How well do first-principles methods describe CaAlSiH (P3m1)?

Lattice constant a. Calculations give 4.121 Å with GGA-PBEsol, 4.126 Å with HSE06 and 4.134 Å with rVV10. In the lab it is 4.133 Å (powder).

Lattice constant c. Calculations give 4.726 Å with HSE06, 4.758 Å with rVV10 and 4.547 Å with GGA-PBEsol. Measurements give 4.761 Å (powder).